compound	symmetry	system	functional	remark	result	experiment
SnGe2C	R3m	+1% biaxial strain in the (0001) plane	PBEsol	-	cell volume per atom 19.6 Å³ per atom	-
MoLaRa₂O₆	Fm-3m	under biaxial strain of -1% in the (001) plane	r²SCAN	-	calculated energy gap 0.00 eV	-
Ca4TeSeF4	Cmmm	-	optPBE-vdW	-	calculated energy gap 2.23 eV	-
ordered Ga₀.₅Al₀.₅BN₂	R3m	under biaxial strain of -1% in the (0001) plane	PBEsol	-	ΔE vs. the undeformed cell 3.116 meV atom⁻¹; average in-plane normal stress (+ tensile, − compressive) -5.809 GPa	-
Cu3Au-type Pt₃V	-	uniaxial [001] strain of -1.5%	PBEsol	-	lowest zone-centre optic mode frequency (negative when imaginary) 111.2 cm-1	-
BaIrNiGa	R3m	-	GAM	-	near-Fermi-level density of states (DOS, window half-width ≈ 0.2 eV) 0.844 states/eV per atom; mean magnitude of the group velocity on the Fermi surface 2.691 10⁵ m/s	-
Hf₂BiNaO₆	Imm2	uniaxial [001] strain of +2%	PBEsol	-	cell volume per atom 13.2 Å³ per atom	-
RuMo₂Ti	F-43m	under 9 GPa pressure	N12	-	calculated energy gap 0.00 eV	-
Ta6Nb	R-3	-	r²SCAN	without LO-TO splitting	top zone-centre optical mode 166 cm-1	-
alpha-SnS	-	-	HISS	-	calculated smallest valence-to-conduction band gap at the same k-point 1.968 eV	smallest direct gap 1.3 eV (alpha-SnS, orthorhombic Pnma, single crystal, 300 K, spectroscopic ellipsometry)
TiW₂SiC₄	P3m1	-	LDA	doubtful: it includes the strain energy of another functional's geometry	formation energy 0.22 eV/atom	-
ZnGa₂GeO₆	R3	-	optB86b-vdW	-	harmonic mean of the directional hole effective masses 2.096 m0	-
AgTiF₆	P-1	under biaxial strain of +1% in the (001) plane	r²SCAN	-	lattice parameter along the a axis 5.121 Å; b 5.251 Å; unit-cell parameter c 5.489 Å; density 3.990 g/cm^3; average nearest-neighbour interatomic distance 1.899 Å; shortest bond length from Ti to its first coordination sphere 1.829 Å	AgTiF6 (P-1): a = 5.16, b = 5.161, c = 5.675 Å (powder, on the paper's own axes)
AlInBP₃	Pmn2₁	-	PBEsol	-	electron effective mass 0.36 m0	-
GaZn₂Pd₄Mg	P4/mmm	-	WC	-	calculated energy gap 0.00 eV	-
Sn₂Ge₉Pb	P3m1	-	N12	-	formation energy 0.11 eV/atom	-
VMoNbS6	Cm	-	rVV10	-	near-Fermi-level density of states (DOS, window half-width ≈ 0.2 eV) 0.459 states/eV per atom; Hill shear modulus 30.94 GPa; Hill-averaged Young's modulus 77.96 GPa; Poisson's ratio (Voigt–Reuss–Hill average) 0.260	-
CoGa2	P4/mmm	-2% biaxial strain in the (110) plane	r²SCAN	-	λ_ep 0.363; electronic MFP λ_e (T = 300 K) 12.68 nm	-
RhCr	Pmma	-	HSE06	-	cell volume per atom 12.3 Å³ per atom	-
SnSi5	P3m1	-	PBEsol	-	stiffness matrix element C44 43.55 GPa; Poisson's ratio (Voigt–Reuss–Hill average) 0.256; hardness (Vickers, empirical estimate) 6.938 GPa; polycrystalline P-wave velocity 6.583 km s⁻¹; aggregate shear-wave velocity V_S 3.769 km s⁻¹; Debye temperature from elastic constants 443.7 K	-
Cs2KCo3Se6	C2/m	-1.2% biaxial strain in the (100) plane	PBEsol	-	lowest zone-centre optic mode frequency (negative when imaginary) 52.28 cm-1	-
Al₃CuP₂Se₂	P-4m2	-	LDA	-	cell volume per atom 20.4 Å³ per atom	-
WSn₃S₆Se₂	P3m1	-	r2SCAN+rVV10	-	lowest zone-centre optic mode frequency (negative when imaginary) 15.50 cm-1	-
PbCdBr2I2	C2/m	-	r2SCAN+D3(BJ)	-	cell volume per atom 36.1 Å³ per atom	-
Ti3CuAl2	P3m1	-	r²SCAN	-	near-Fermi-level density of states (DOS, window half-width ≈ 0.2 eV) 0.943 states/eV per atom; ħω_p (directional average) 3.489 eV; Drude ħω_p (ab-plane component) 4.150 eV; c-axis unscreened plasma energy 1.439 eV; (ρλ)_avg over directions 11.18 10⁻¹⁶ Ω m²; basal-plane resistivity scaling figure of merit (ρ_0λ) 8.079 10⁻¹⁶ Ω m²	-
InGa2AsSb2	P3m1	-2.4% biaxial strain in the (0001) plane	r²SCAN	-	strain along the (0001) plane normal 1.233 %	-
VLa₂AsO₈	I-4m2	-	r²SCAN	-	electron effective mass 2.35 m0	-
stannite HgCu₂GeS₄	-	[001]–[110] shear strain: +2.25%	PBEsol	-	ΔE vs. the undeformed cell 1.189 meV atom⁻¹; shearing stress (τ) 0.870 GPa	-
YLiSeTe	P3m1	-	r²SCAN	-	κ_l,avg (300 K) 7.120 W/(m K); lattice thermal conductivity perpendicular to the c axis at 300 K 8.948 W/(m K); c-axis lattice thermal conductivity at 300 K 3.464 W/(m K); isotropic average of the lattice thermal conductivity tensor at 300 K in the absence of isotopic disorder 7.271 W/(m K)	-
SrPt2As2	I4/mmm	-	revTPSS	doubtful: it includes the strain energy of another functional's geometry	formation energy -0.68 eV/atom	-
TaNb7Mo4	I4/mmm	-	r²SCAN	-	cell volume per atom 17.1 Å³ per atom	-
SnLi₂STe₂	P3m1	-	r²SCAN	-	lowest zone-centre optic mode frequency (negative when imaginary) 29.89 cm-1	-